Calculations on Cs2PdF4 (space group No. 139) with r²SCAN+rVV10 yield a formation energy from the elements of -2.40 eV atom⁻¹. With r²SCAN+rVV10, we obtain for BaOsO5 (space group Cm) a formation energy from the elements of -1.71 eV atom⁻¹. With DFT (r2SCAN), we obtain for CsLiWO4 (cesium lithium tungstate) (space group No. 82) a formation energy from the elements of -2.42 eV atom⁻¹. Calculations on Ta2CAs (space group No. 194) with DFT (r2SCAN) yield a formation energy from the elements of -0.67 eV atom⁻¹. Calculations on Nd2RhGe6 (space group No. 38) with DFT (r2SCAN) yield a formation energy from the elements of -0.57 eV atom⁻¹. With r²SCAN+rVV10, we obtain for NpO3F (space group No. 8) a formation energy from the elements of -2.66 eV atom⁻¹. Calculations on LaRu3B2 (space group P6/mmm) with DFT (PBEsol) yield a formation energy from the elements of -0.41 eV atom⁻¹. With DFT (r2SCAN), we obtain for SrBeF4 (strontium fluoroberyllate) (space group No. 62) a formation energy from the elements of -3.92 eV atom⁻¹. Calculations on ZrS3 (zirconium trisulfide) (space group No. 11) with r²SCAN+rVV10 yield a formation energy from the elements of -1.44 eV atom⁻¹. As measured, ZrS3 (P21/m) has a formation enthalpy of -619.8 kJ/mol (powder, assessed value from Chemical Thermodynamics of Zirconium). With DFT (r2SCAN), we obtain for CeCuPb (space group No. 186) a formation energy from the elements of -0.48 eV atom⁻¹. With r²SCAN+rVV10, we obtain for Hg3PCl3 (space group No. 164) a formation energy from the elements of -0.62 eV atom⁻¹. Calculations on Cd2GeS4 (space group No. 82) with DFT (r2SCAN) yield a formation energy from the elements of -0.63 eV atom⁻¹. With DFT (r2SCAN), we obtain for Na5InO4 (space group No. 59) a formation energy from the elements of -1.56 eV atom⁻¹. With DFT (r2SCAN), we obtain for HfTiN2 (space group P63/mmc) a formation energy from the elements of -1.88 eV atom⁻¹. With r²SCAN+rVV10, we obtain for Ag2SiSe3 (space group No. 12) a formation energy from the elements of -0.27 eV atom⁻¹. Calculations on KTl3UO5 (space group No. 10) with DFT (PBEsol) yield a formation energy from the elements of -1.81 eV atom⁻¹.